First-principles data

Formula; Symmetry; experiment; Method; Result
BaMo(PO4)2; C2/m; -; r2SCAN+rVV10; bulk modulus K 68 GPa
NaCuF3; Ibam; -; r2SCAN; cell volume per atom 12 Å³ per atom
NiSc2TiO6; R3; -; r2SCAN+U; cell volume per atom 11 Å³ per atom
LuOF; Imma; -; r2SCAN; ΔHf -3.9 eV per atom
TlBaBr3; Pnma; -; r2SCAN with spin-orbit coupling; "r2SCAN spin splitting at the valence band maximum 0.000 meV; Rashba parameter at the VBM (r2SCAN) 0.00 eV Å; CB-edge spin splitting Δc from r2SCAN 0.000 meV; r²SCAN conduction-band-edge Rashba constant 0.00 eV Å; valence-band-edge valley splitting calculated with r²SCAN 0.000 meV"
CoAlO2(OH)2; Pmc21; -; HSE06; calculated minimum vertical gap between the valence and conduction bands 3.57 eV
LiTl2LuF6; P63mc; -; HSE06; ΔHf -3.0 eV per atom
Y3Mn5O12; Pm; -; r2SCAN; "highest magnetic moment on any atom 4.09 μ_B; saturation magnetization 0.54 T; magnitude of the spin polarization at the Fermi level 100 %; energy by which FM order is favored over the best competing order -18 meV per magnetic atom"
AcThS3; Pnma; -; r2SCAN+rVV10; "shear modulus of elasticity 46 GPa; elastic modulus 117 GPa"
B2 CsCl; -; shear modulus = 10.1 GPa (298 K, Hill average of single-crystal elastic constants, ultrasonic), Young's modulus = 25 GPa (cubic, polycrystal, 293 K); r2SCAN; "shear modulus of elasticity 11 GPa; elastic modulus 27 GPa"
Cu2ZnB2S5; Cm; -; HSE06; cell volume per atom 15 Å³ per atom
Cs2TlCrF6; Fm-3m; -; PBE; cell volume per atom 20 Å³ per atom
PdSeS; Pc; -; r2SCAN+rVV10; cell volume per atom 21 Å³ per atom
SbTeI; C2/m; formation enthalpy = -55.9 kJ/mol (at 298 K, by electromotive force measurements); r2SCANh; ΔHf -0.3 eV per atom
Sr2TiSnO6; P21/c; -; r2SCAN; ΔHf -3.0 eV per atom
SnCl2; Cm; SnCl2 (Pnma): density = 3.951 g/cm³, cohesive energy = 870.6 kJ/mol (standard enthalpy of atomisation at 298 K); r2SCAN+rVV10; "density ρ 4.00 g/cm³; signed distance to the hull of all other phases (positive above) 13 meV/atom; E_coh 3.24 eV per atom"